Computed values

Compound  Symmetry  Theory  Atomic volume [Å³ per atom]  expt.
ordered ScIn<sub>0.5</sub>Ga<sub>0.5</sub>O<sub>3</sub>  R3  DFT-PBE  11.8  -
Ni2GaAs  Pmc21  MACE-MPA-0 (machine-learned potential)  13.9  -
AlMo<sub>2</sub>N<sub>3</sub>  R32  PET-OMat-S (machine-learned potential)  9.8  -
MgCo6Si6  P6/mmm  DFT-r2SCAN  11.6  -
ordered Ga<sub>0.6</sub>Al<sub>0.4</sub>As<sub>0.2</sub>Sb<sub>0.8</sub>  Imm2  PET-OMAD-S (machine-learned potential)  27.5  -
C49 TiSi<sub>2</sub>  Cmcm  DFT-PBE  14.4  TiSi2 (Fddd): volume = 14.14 Å³/atom (diffraction)
RuGa3  P42/mnm  PET-OMat-S (machine-learned potential)  18.2  volume = 17.56 Å³/atom (diffraction)
MgH<sub>2</sub>MoO<sub>5</sub>  P-1  DFT-PBEsol  11.8  volume = 11.79 Å³/atom (diffraction)
TaNb3As4P4  Cm  DFT-PBE  17.4  -
PbAu<sub>4</sub>SiP<sub>4</sub>  Amm2  PET-MAD-S 1.6 (machine-learned potential)  20.3  -
cubic diamond (C)  -  RPBE  5.8  volume = 5.67 Å³/atom (diffraction)
AlBP<sub>2</sub>  P-4m2  CHGNet 0.3.0 (machine-learned potential)  16.0  -
RuBiO<sub>3</sub>  R3c  DFT-r2SCAN  12.1  -
FeMoP  Pnma  MACE-MPA-0 (machine-learned potential)  12.0  -
AlIn<sub>2</sub>Sb<sub>2</sub>As  P3m1  DFT-PBEsol  30.4  -
NbNiSi  F-43m  DFT-PBEsol  14.7  -